DFT results

Formula  Symmetry  Functional  Calculated bandgap [eV]  lab value
delafossite AgScO₂  -  HSE06+D3  3.58  optical gap = 3.8 eV (powder, diffuse reflectance)
orthorhombic ordered GeSb₀.₅P₁.₅  No. 62  r²SCAN  1.54  -
tetragonal In₂GaAlP₄  No. 121  DD-RSH-CAM with spin-orbit coupling  2.22  Al0.25Ga0.25In0.5P (alloy, F-43m): band gap = 2.25 eV (disordered alloy, at direct-indirect crossover composition)
orthorhombic LaTaON₂  No. 24  HSE06  1.84  LaTaON2 (alloy, C2/m): band gap = 1.9 eV (optical measurement)
monoclinic Li₃TiSbO₆  No. 5  HSE06  4.66  -
tetragonal CuInCl₂  No. 119  HSE06  2.66  -
RbAu3S2  P-3m1  HSE06  2.35  -
rhombohedral Mg₂CdZn₃  No. 166  r²SCAN  0.00  -